DFT results

r2SCAN+U gives orthorhombic YFeO₃ a shear modulus of 90.9 GPa and a Young's modulus of 236 GPa.
r2SCAN+rVV10 gives the rubidium manganese chromium oxide RbMn₃CrO₈ [R3̄m] a shear modulus of 34 GPa and a Young's modulus of 86 GPa.
r2SCAN meta-GGA gives LuZn₅ intermetallic [P6/mmm] a shear modulus of 59.4 GPa and a Young's modulus of 148 GPa.
r2SCAN+U predicts that CrAsO₄ [Cmmm] has a shear modulus of 138 GPa and a Young's modulus of 347 GPa.
Experiment gives CrB2 (P6/mmm) a shear modulus of 175 GPa (single crystal, 300 K, rectangular parallelepiped resonance) and a Young's modulus of 540 GPa. r2SCAN meta-GGA gives the chromium boride CrB₂ [P6₃/mmc] a shear modulus of 234.8 GPa and a Young's modulus of 550 GPa.
r2SCAN meta-GGA gives CrFeCoAl [F-43m] a shear modulus of 108 GPa and a Young's modulus of 256 GPa.
r2SCAN+U predicts that FeGeO3(OH) [Pmn21] has a shear modulus of 115 GPa and a Young's modulus of 285 GPa.
r2SCAN+rVV10 predicts that LiBO₂ [Iba2] (spin-paired calculation) has a shear modulus of 39.2 GPa and a Young's modulus of 98.4 GPa.
r2SCAN meta-GGA predicts that the tantalum vanadium boride Ta₃V₂B₂ [Cmmm] has a shear modulus of 118 GPa and a Young's modulus of 303 GPa.
r2SCAN meta-GGA predicts that D022 VNi₃ has a shear modulus of 110 GPa and a Young's modulus of 287 GPa.
r2SCAN meta-GGA gives LuAuSn [P63mc] a shear modulus of 47 GPa and a Young's modulus of 119 GPa.
r2SCAN meta-GGA predicts that the strontium carbide SrC₆ [R3̄m] has a shear modulus of 98 GPa and a Young's modulus of 239 GPa.
r2SCAN meta-GGA predicts that cubic Laves phase CaPd₂ has a shear modulus of 40 GPa and a Young's modulus of 106 GPa.
DFT (PBE) gives MgPd2Bi [Fm-3m] a shear modulus of 22 GPa and a Young's modulus of 62 GPa.
r2SCAN meta-GGA predicts that the gallium niobium telluride GaNbTe [I4/mmm] has a shear modulus of 31 GPa and a Young's modulus of 75 GPa.
r2SCAN meta-GGA predicts that ZrIn₃ intermetallic [Pm3̄m] has a shear modulus of 20 GPa and a Young's modulus of 55 GPa.